{"formula": "ordered Sn₀.₅Si₀.₁₂₅Ge₀.₃₇₅", "sg": "Pmm2", "case": "+2.25% shear deformation between [001] and [100]", "xc": "DFT-r2SCAN", "lowest q = 0 optical phonon frequency ν_opt (minus sign if imaginary) [cm-1]": 34.89}
{"formula": "In₂CdS₄", "sg": "I4/m", "xc": "DFT-PBEsol", "lowest q = 0 optical phonon frequency ν_opt (minus sign if imaginary) [cm-1]": 61.94}
{"formula": "CdMg₂O₃", "sg": "P3̄m1", "case": "pressurized to 6 GPa", "xc": "DFT-PBEsol", "lowest q = 0 optical phonon frequency ν_opt (minus sign if imaginary) [cm-1]": 134.0, "isotropic average of the lattice thermal conductivity tensor at 300 K [W/m·K]": 12.10, "lattice thermal conductivity perpendicular to the c axis at 300 K [W/m·K]": 13.38, "mean κ_lat of the monoisotopic crystal at T = 300 K [W/m·K]": 12.56}
{"formula": "CsScS2", "sg": "R-3m", "xc": "DFT-r2SCAN", "lowest q = 0 optical phonon frequency ν_opt (minus sign if imaginary) [cm-1]": 70.55, "isotropic average of the lattice thermal conductivity tensor at 300 K [W/m·K]": 4.223, "lattice thermal conductivity perpendicular to the c axis at 300 K [W/m·K]": 4.874, "lattice thermal conductivity κL along c at 300 K [W/m·K]": 2.920, "mean κ_lat of the monoisotopic crystal at T = 300 K [W/m·K]": 4.232}
{"formula": "Sc4InAl", "sg": "P-6m2", "xc": "DFT-r2SCAN", "lowest q = 0 optical phonon frequency ν_opt (minus sign if imaginary) [cm-1]": 80.74}
{"formula": "K₂CsOCl", "sg": "P4/mbm", "xc": "SevenNet-l3i5 (machine-learned potential)", "lowest q = 0 optical phonon frequency ν_opt (minus sign if imaginary) [cm-1]": 24.06}
{"formula": "ordered Ba₀.₅Sr₀.₅ZnIn", "sg": "P3̄m1", "xc": "DFT-r2SCAN", "lowest q = 0 optical phonon frequency ν_opt (minus sign if imaginary) [cm-1]": 59.02}
{"formula": "ordered Hf₀.₅Ti₀.₅Ru", "sg": "Fm3̄m", "case": "+1.2% (001) biaxial strain", "xc": "SevenNet-0 (machine-learned potential)", "lowest q = 0 optical phonon frequency ν_opt (minus sign if imaginary) [cm-1]": 82.75}
{"formula": "ZnAl2O4 spinel", "sg": "Fd-3m", "case": "-3% biaxial strain in the (110) plane, other dimensions held", "measured": "unstrained ZnAl2O4 (Fd-3m): refractive index = 1.805 (at 589 nm)", "xc": "r2SCAN+D3(BJ)-ATM", "lowest q = 0 optical phonon frequency ν_opt (minus sign if imaginary) [cm-1]": 202.2, "relative permittivity εr (electronic contribution, averaged over directions)": 3.170, "direction-averaged n(0)": 1.781}
{"formula": "Sc₂AgAsSe₂", "sg": "I4̄m2", "xc": "DFT-PBEsol", "lowest q = 0 optical phonon frequency ν_opt (minus sign if imaginary) [cm-1]": 19.60, "relative permittivity εr (electronic contribution, averaged over directions)": 8.051, "direction-averaged n(0)": 2.837}
{"formula": "Zn₂AgAu₂Sr", "sg": "P3̄m1", "xc": "DFT-PBEsol", "lowest q = 0 optical phonon frequency ν_opt (minus sign if imaginary) [cm-1]": 54.77, "ρph(300 K) in the ab plane [μΩ cm]": 8.871, "c-axis electron-phonon resistivity at 300 K [μΩ cm]": 25.33, "total EPC strength λ": 0.321, "electronic mean free path ℓ at 300 K [nm]": 12.61}
{"formula": "Pt₂MoSe₄Te₂", "sg": "P3̄m1", "xc": "r2SCAN+rVV10", "lowest q = 0 optical phonon frequency ν_opt (minus sign if imaginary) [cm-1]": 27.88}
{"formula": "CuAuK₂Te₂", "sg": "P6̄m2", "xc": "MACE-MPA-0 (machine-learned potential)", "lowest q = 0 optical phonon frequency ν_opt (minus sign if imaginary) [cm-1]": 26.74}
{"formula": "In₄SbBi₃", "sg": "P4̄3m", "xc": "PET-OMAD-S (machine-learned potential)", "lowest q = 0 optical phonon frequency ν_opt (minus sign if imaginary) [cm-1]": 25.60}
{"formula": "NiIrCoAl", "sg": "Pmmm", "xc": "SevenNet-0 (machine-learned potential)", "remark": "doubtful: it relaxed to a cell whose proportions differ from the given one's by over 8%", "lowest q = 0 optical phonon frequency ν_opt (minus sign if imaginary) [cm-1]": 102.5}
{"formula": "Cd3HgSe4", "sg": "R3m", "xc": "SevenNet-0 (machine-learned potential)", "lowest q = 0 optical phonon frequency ν_opt (minus sign if imaginary) [cm-1]": 21.83}
{"formula": "Al₂Ru₃Ta", "sg": "P4/mmm", "xc": "PET-MAD-S 1.6 (machine-learned potential)", "lowest q = 0 optical phonon frequency ν_opt (minus sign if imaginary) [cm-1]": 100.4}
{"formula": "ordered Sr₂.₅Ca₀.₅Ag₂Zn", "sg": "C2/m", "case": "pressurized to 8 GPa", "xc": "DFT-PBEsol", "lowest q = 0 optical phonon frequency ν_opt (minus sign if imaginary) [cm-1]": 25.55}
{"formula": "In₂SeCl₄", "sg": "I4/mmm", "xc": "DFT-HSE06", "lowest q = 0 optical phonon frequency ν_opt (minus sign if imaginary) [cm-1]": 15.12}
{"formula": "CsOsF6", "sg": "R-3", "xc": "DFT-PBEsol", "lowest q = 0 optical phonon frequency ν_opt (minus sign if imaginary) [cm-1]": 41.06}
{"formula": "KTe", "sg": "Pbam", "case": "-2.4% (001) biaxial strain", "xc": "DFT-r2SCAN", "lowest q = 0 optical phonon frequency ν_opt (minus sign if imaginary) [cm-1]": 26.96, "relative permittivity εr (electronic contribution, averaged over directions)": 6.673, "direction-averaged n(0)": 2.583}
{"formula": "Cu₃InY₂O₆", "sg": "C2/m", "case": "pressurized to 8 GPa", "xc": "DFT-PBEsol", "lowest q = 0 optical phonon frequency ν_opt (minus sign if imaginary) [cm-1]": -65.08, "relative permittivity εr (electronic contribution, averaged over directions)": 5.321, "direction-averaged n(0)": 2.307}
{"formula": "Al₃Cu₂", "sg": "P3̄m1", "case": "+2.4% shear deformation between [112̄0] and [0001]", "xc": "DFT-HSE06", "lowest q = 0 optical phonon frequency ν_opt (minus sign if imaginary) [cm-1]": 121.8}
{"formula": "SnTe₂", "sg": "P2₁/c", "xc": "DFT (LDA)", "lowest q = 0 optical phonon frequency ν_opt (minus sign if imaginary) [cm-1]": 26.80}